- ZrSnO4 (No. 119): rigid-ion Morse (force field) (remark: without LO-TO splitting) highest phonon wavenumber at q = 0 (without LO–TO splitting) 891 cm-1
- Cu2AuIn (No. 123): optPBE-vdW (remark: without LO-TO splitting) highest phonon wavenumber at q = 0 (without LO–TO splitting) 171 cm-1
- Hf3SnO8 (No. 121): PBEsol (remark: without LO-TO splitting) highest phonon wavenumber at q = 0 (without LO–TO splitting) 701 cm-1
- Te (No. 152), uniaxial strain ε = -0.5% along [0001]: r2SCAN (remark: without LO-TO splitting) highest phonon wavenumber at q = 0 (without LO–TO splitting) 145 cm-1 [lab value: unstrained Te (crystalline tellurium, P3121): highest zone-centre phonon 142 cm⁻¹ (Raman scattering)]